compound & symmetry & case & functional & remark & result & measured \\
\hline
orthorhombic CdZn2Te3 & C2221, orthorhombic & under biaxial strain of +2.25% in the (100) plane, other dimensions fixed & DFT (r2SCAN) & - & electron band mass 0.10 m0 & - \\
KFeSe2 & C2/c & +2% biaxial strain in the (001) plane & DFT (r2SCAN) & - & longest Se–X distance (X = first-shell neighbor) 2.369 Å; perpendicular strain ε_⊥ along the (001) normal -0.677 % & - \\
orthorhombic Ba2BiNbO6 & Pmm2, orthorhombic & - & DFT-PBEsol & - & unit cell dimension a 4.079 Å; b lattice parameter 7.992 Å; c lattice constant 5.295 Å; density ρ 6.470 g/cm^3; avg. NN distance r_NN 2.119 Å & - \\
orthorhombic SnGeO4 & Cmmm, orthorhombic & +2.4% axial strain along [010] at fixed cross-section & DFT (LDA) & - & theoretical VBM–CBM gap 0.76 eV & - \\
MgMnSe2 & P-4m2 & at 0.5 GPa & DFT-PBE & - & volume per atom 25.5 Å³ per atom & - \\
MgCu2-type SrAl2 & Fd-3m, cubic & - & DFT (r2SCAN) & - & volume per atom 23.4 Å³ per atom & - \\
D03 triiron silicide & - & - & DFT-PBE & - & volume per atom 11.0 Å³ per atom & volume = 11.24 Å³/atom (diffraction) \\
orthorhombic Sc2GaN3 & Immm, orthorhombic & external pressure of 20 GPa & DFT-PBE & - & low-frequency dielectric constant 43.0 & - \\
orthorhombic Pb2GeSiO8 & Cmm2, orthorhombic & in the Sn2GeSiO8 lattice & DFT-PBE & - & theoretical VBM–CBM gap 0.26 eV & - \\
trigonal GaInSb2 & P3m1, trigonal & - & MS2 & - & formation energy from the elements -0.08 eV/atom & - \\
orthorhombic InGaSeTe & Ima2, orthorhombic & under biaxial strain of +1.5% in the (001) plane, other dimensions fixed & DFT (r2SCAN) & - & energy difference ΔE with respect to the unstrained lattice 2.437 meV per atom; mean in-plane normal stress in the tension-positive convention 0.955 GPa & - \\
Zr2Ti2VN5 & R-3m & +1.6% biaxial strain in the (0001) plane & DFT-PBEsol & - & perpendicular strain ε_⊥ along the (0001) normal -1.382 % & - \\
Sn2SeTe & - & sheet & rev-vdW-DF2 & - & hole effective mass (harmonic mean over directions) 0.096 m0 & - \\
monoclinic Li4Au3Cu3Ge2 & Cm, monoclinic & biaxially strained by +1.2% in the (010) plane & DFT-PBE & - & longest Ge–X distance (X = first-shell neighbor) 2.636 Å; perpendicular strain ε_⊥ along the (010) normal -0.907 % & - \\
VSiC2 & P63mc & - & DFT-PBEsol & - & formation energy from the elements 0.09 eV/atom & - \\
tetragonal zirconium titanate & I-4m2, tetragonal & - & DFT-PBE & - & volume per atom 13.1 Å³ per atom & - \\
monoclinic V3CrO8 & C2/m, monoclinic & biaxially strained by +3% in the (100) plane & DFT-PBE & - & net spin moment 0.42 μ_B/atom & - \\
hexagonal stannic oxide & P6222, hexagonal & - & HSE06@PBE & - & theoretical lowest direct bandgap 3.757 eV & SnO2 (rutile, P42/mnm): band gap = 3.7 eV \\
monoclinic Al2Zr2O7 & C2/m, monoclinic & external pressure of 8 GPa & DFT (r2SCAN) & - & electron band mass 1.28 m0 & - \\
tetragonal Ba2CaWS6 & I4/m, tetragonal & - & HSE06@PBE & - & theoretical lowest direct bandgap 1.406 eV & - \\
orthorhombic Ba3Al2In2 & Immm, orthorhombic & - & vdW-DF-C09 & - & softest optical mode frequency at q = 0 (negative if unstable) 40.00 cm^-1 & - \\
cubic cesium hexafluorogermanate & Fm-3m, cubic & - & PET-MAD-S 1.6+D3(BJ) (machine-learned potential) & without LO-TO splitting & highest phonon wavenumber at q = 0 (without LO–TO splitting) 586 cm^-1 & highest zone-centre phonon = 614 cm⁻¹ (powder, Raman) \\
rock-salt InN & Fm-3m & - & AM05 & - & volume per atom 12.5 Å³ per atom & InN (P63mc): volume = 15.39 Å³/atom (diffraction) \\
monoclinic MgSn5O6 & Cm, monoclinic & - & PBE+D3(BJ) & - & volume per atom 17.2 Å³ per atom & - \\